Simulation summary

Crystal & Space group & System & Functional & Remark & Result & measured \\
\hline
K$_3$CrF$_7$ & P4/mbm & - & DFT-PBE & - & mean atomic volume 16.5 Å³ per atom & - \\
rock-salt SnSe & Fm-3m & - & DFT-PBEsol & doubtful & Debye characteristic temperature from elastic data 254.6 K & SnSe (orthorhombic distorted rock salt, Pnma): Debye temperature 188 K (300 K) \\
Au$_2$In & P6$_3$/mmc & - & DFT-PBE & - & average DOS within approximately ±0.2 eV of the Fermi level 0.238 states/eV per atom & - \\
monoclinic GaAlO3 & C2/m & -3% biaxial strain in the (001) plane & PET-MAD-S 1.6 (machine-learned potential) & - & strain energy E$_s$ 22.81 meV atom⁻¹; mean in-plane stress (negative in compression) -12.30 GPa & - \\
BaK$_2$S$_2$ & P-3m1 & - & PBE+D3(BJ) & - & wavenumber of the lowest-lying optical phonon at the Brillouin zone centre (negative if imaginary) 84.26 1/cm & - \\
Ta$_2$CN & Imm2 & - & vdW-DF-cx & doubtful: it includes the strain energy of another functional's geometry & formation energy from the elements -0.86 eV atom⁻¹ & - \\
ordered Cd$_{0.5}$Zn$_{0.5}$S & Ima2 & - & DFT-PBE & - & calculated density 4.362 g/cm³; avg. NN distance r$_{NN}$ 2.412 Å; lattice constant a 8.043 Å; unit-cell parameter b 8.072 Å; c-axis lattice parameter 11.35 Å & - \\
TaNb$_2$N$_3$ & P3m1 & - & PET-MAD-S 1.6 (machine-learned potential) & - & mean atomic volume 13.0 Å³ per atom & - \\
BaZrAl8 & C2/m & - & DFT-r2SCAN & - & shortest Al–neighbor distance in the first coordination shell 2.577 Å; longest Al–neighbour distance in the first coordination sphere 3.312 Å & - \\
anatase-type tin dioxide & - & - & DFT-PBEsol & doubtful & avg. NN distance r$_{NN}$ 2.059 Å; lattice constant a 4.005 Å; c-axis lattice parameter 10.22 Å; average nearest-neighbor distance at the 6-coordinate Sn site 2.065 Å & - \\
Au$_3$AlGa$_2$S$_3$Se$_3$ & Cm & - & DFT-r2SCAN & doubtful: it includes the strain energy of another functional's geometry & formation energy from the elements -0.38 eV atom⁻¹ & - \\
GaAlNP & R3m & - & PET-OMat-S (machine-learned potential) & - & mean atomic volume 15.4 Å³ per atom & - \\
HfZr3O8 & C2/c & - & SevenNet-0+D3(BJ) (machine-learned potential) & - & B$_0$ 163 GPa & - \\
W$_4$NbC$_5$ & I4/mmm & - & PET-OMat-S (machine-learned potential) & - & B$_0$ 349 GPa & - \\
SnGeC$_3$ & R3m & - & MACE-MPA-0 (machine-learned potential) & - & B$_0$ 159 GPa & - \\
In2GaAlS6 & Cm & - & MACE-MPA-0 (machine-learned potential) & - & wavenumber of the lowest-lying optical phonon at the Brillouin zone centre (negative if imaginary) -40.22 1/cm & - \\
nordenskiöldine (CaB$_2$SnO$_6$) & - & under 12 GPa & DFT-PBE & - & hole effective mass (harmonic mean over directions) 2.434 m_e & - \\
tantalum carbide & P6$_3$/mmc & under 3 GPa & DFT-PBEsol & - & average DOS within approximately ±0.2 eV of the Fermi level 0.408 states/eV per atom; enthalpy referenced to the rock salt (B1) polymorph 256.6 meV atom⁻¹ & - \\
SrCr$_2$Ga$_3$ & Cmcm & - & DFT-PBE & - & maximum site-projected spin moment 0.810 Bohr magnetons & - \\
zirconium tetraiodide & P2/c & - & SevenNet-l3i5+D3(BJ) (machine-learned potential) & - & mean atomic volume 38.9 Å³ per atom & - \\
hcp silver & P6$_3$/mmc & +1.5% equibiaxial strain in (0001), other strain components zero & PET-OMat-S (machine-learned potential) & - & strain energy E$_s$ 4.740 meV atom⁻¹; mean in-plane stress (negative in compression) 2.643 GPa & - \\
AlBi2FeO6 & R3 & - & rSCAN & - & maximum site-projected spin moment 4.087 Bohr magnetons & - \\
defect chalcopyrite cadmium indium telluride & I-4 & - & PET-OMAD-S (machine-learned potential) & - & mean atomic volume 34.4 Å³ per atom & volume 34.10 Å³/atom (diffraction) \\
ordered Si$_{0.5}$Ge$_{0.25}$Sn$_{0.25}$ & Cm & -0.5% (001) biaxial strain & GFN1-xTB (tight binding) & - & mean atomic volume 24.5 Å³ per atom & - \\